| Compound | Symmetry | System | experiment | Theory | Remark | Result |
|---|---|---|---|---|---|---|
| high-temperature tetragonal NbPO₅ | - | Sn dopant on a Nb site (Sn_Nb), 1 of 4 replaced | - | r2SCAN | - | substitution energy 6.8 eV |
| chalcopyrite ZnGeAs₂ | - | - | volume = 22.40 Å³/atom (diffraction) | PET-MAD-S 1.6 (machine-learned potential) | - | mean atomic volume 23 Å^3/atom |
| ordered Ba₀.₅Sr₀.₅Au₂ | Immm, #71 | - | - | BEEF-vdW | - | D(E) averaged from about 0.2 eV below to about 0.2 eV above EF 0.305 states/eV per atom |
| TaWMo₂N₄ | C2, #5 | neutral antisite Ta on the Mo sublattice (Ta_Mo) (site 2 of 2), 24 atoms per supercell | - | r2SCAN | - | average displacement of first-nearest-neighbor atoms away from the defect site -0.025 angstrom; maximum host-atom displacement 0.036 angstrom |
| ScTe | Cmcm, #63 | - | ScTe (hexagonal, P63/mmc): density = 5.65 g/cm³ (298 K) | r2SCAN | - | cell parameter a 4.140 angstrom; b 7.168 angstrom; unit-cell edge length c 13.75 angstrom; theoretical density 5.618 g/cm³; avg. NN distance rNN 2.921 angstrom; mean nearest-neighbour (NN) distance of tellurium for a coordination number of 6 2.944 angstrom |
| VNi₂Ga | I4/mmm, #139 | W dopant on a vanadium site (W_V), 1 of 8 replaced | - | r2SCAN | doubtful: it relaxed to a cell whose proportions differ from the given one's by over 8% | D(E) averaged from about 0.4 eV below to about 0.4 eV above EF 0.824 states/eV per atom |
| H₂Cd₂SO₆ | C2/c, #15 | - | - | DD-RSH-CAM | - | calculated widest gap in the density of states around EF 6.969 eV; calculated ε(lowest unoccupied) − ε(highest occupied) 6.969 eV |
| beta-NiAl | - | Nb dopant on a Ni site (Nb_Ni), 1 of 16 replaced | - | vdW-DF-cx | - | D(E) averaged from about 0.4 eV below to about 0.4 eV above EF 0.517 states/eV per atom |
| cubic perovskite BaMoO₃ | - | - | - | HSE06 | - | D(E) averaged from about 0.4 eV below to about 0.4 eV above EF 0.318 states/eV per atom |
| Sr₅InGa₅ | P6̄m2, #187 | neutral He interstitial defect (Heᵢ), 33 atoms per supercell | - | HISS | - | D(E) averaged from about 0.4 eV below to about 0.4 eV above EF 0.419 states/eV per atom |
| BaPdGe | P2₁3, #198 | - | - | WC | doubtful: it includes the strain energy of another functional's geometry | ΔEf -0.8 eV/atom |
| MgPb₃S₃Se(010) | Cm, #8 | t_film = 10.2 Å | - | PBEsol | - | ionisation energy 4.6 eV |
| VIrRhCo | P2/m, #10 | - | - | SevenNet-l3i5 (machine-learned potential) | - | bulk elastic modulus 244 GPa |
| wurtz-kesterite Ag₂FeSiS₄ | - | In dopant on a Si site (In_Si), 1 of 4 replaced | - | SevenNet-0 (machine-learned potential) | - | substitution energy 0.4 eV |
| V₃WRu₂ | - | (010)-oriented film, parent-cubic {110} orientation, thickness of about 13 Å, with replacement of the outermost ruthenium by manganese | - | HSE06 | - | D(E) averaged from about 0.2 eV below to about 0.2 eV above EF 0.534 states/eV per atom |
| VIr2Te3Se3 | Cm | - | - | N12 | doubtful: it includes the strain energy of another functional's geometry | ΔE_mix vs. C2/m VIr₂Te₆ and C2/m VIr₂Se₆ 20.95 meV per atom |